FeNi12Pt3 (P4/mmm); MACE-MPA-0 (machine-learned potential); volume 12.0 Å³/atom
HgTe (P63/mmc), at 2 GPa; PBEsol; volume 32.0 Å³/atom [measured: HgTe (F-43m) at ambient pressure: volume = 33.50 Å³/atom (diffraction)]
Bi3CoLa2Rh4 (P-4m2); PBEsol; volume 21.3 Å³/atom
Nb7Ta4 (P-1), at 6 GPa; PET-OMat-S (machine-learned potential); volume 17.7 Å³/atom